DFT results

With GGA-PBEsol, we obtain for CsKCl2 (space group R-3m) (at 2 GPa) an elastic constant C33 of 33.71 GPa, an elastic constant C44 of 19.57 GPa, a Poisson's ratio (Hill average) of 0.340, a longitudinal speed of sound in a polycrystal of 3.488 km/s, a transverse speed of sound in a polycrystal of 1.718 km/s and an elastic Debye temperature of 180.4 K. With r²SCAN, we obtain for cubic Ag2O (space group Pn-3m) (+1.6% biaxial strain in the (001) plane) an energy relative to the unstrained cell of 0.124 meV/atom and a mean in-plane stress, positive in tension of 0.077 GPa. Calculations on ordered Al₀.₅In₁.₅O₃ (space group R3) with DFT-LDA yield a formation energy of -2.28 eV/atom. Calculations on rock salt NaH with GGA-PBE yield a volume of 14.1 Å³/atom. In the lab, it shows a volume of 14.53 Å³/atom (diffraction). Calculations on In₂YBN₄ (space group I4/mmm) with GGA-PBE (remark: doubtful: it includes the strain energy of another functional's geometry) yield a formation energy of 0.10 eV/atom. With GGA-PBEsol, we obtain for rorisite (CaFCl) a volume of 16.6 Å³/atom. In the lab, it shows a volume of 17.23 Å³/atom (diffraction). Calculations on RuCo3 (space group R-3m) (-2% biaxial strain in the (0001) plane) with GGA-PBEsol yield a lattice constant a of 2.484 Å, a lattice constant c of 24.50 Å, a density of 10.57 g/cm³, a mean distance to the nearest neighbour of 2.447 Å, a shortest distance from Co to its first shell of neighbours of 2.435 Å and a longest distance from Co to its first shell of neighbours of 2.555 Å. With GLLB-SC, we obtain for Mg₂PBr (space group P6̄m2) ([11̄00]–[112̄0] shear strain: +4.5%) a mean electron effective mass of 0.33 m_e. Calculations on stannite-type CoCu₂SiS₄ ((001) biaxial strain, ε = +0.8%) with GGA-PBEsol yield a density of states within about 0.4 eV of the Fermi level of 0.429 states/eV per atom, a largest spin moment on one atom of 1.893 μB and an energy relative to the unstrained cell of 0.559 meV/atom. Calculations on sulvanite-type Cu3TaSe4 (space group P-43m) with GGA-PBEsol (remark: without LO-TO splitting) yield a highest zone-center phonon frequency of 279 cm-1. With SevenNet-l3i5 (machine-learned potential), we obtain for Hf₂SrCaO₆ (space group Amm2) a formation energy of -3.32 eV/atom. With MACE-MPA-0 (machine-learned potential), we obtain for Ni₅Co₅HfCa (space group Cmm2) a formation energy of -0.06 eV/atom. Calculations on Ta₃HfSi₄ (space group Pmm2) with GGA-PBEsol yield a density of states within about 0.2 eV of the Fermi level of 0.455 states/eV per atom. Calculations on ordered TiGe₀.₅Si₀.₅ (space group P4/mmm) with DFT-LDA yield a formation energy of -0.57 eV/atom. Calculations on LuNbO4 (space group P21) with MACE-MPA-0 (machine-learned potential) yield a bulk modulus of 180 GPa. With optB88-vdW, we obtain for AlTlSSe (space group R3m) ((0001) biaxial strain, ε = +0.75%) a volume of 23.2 Å³/atom.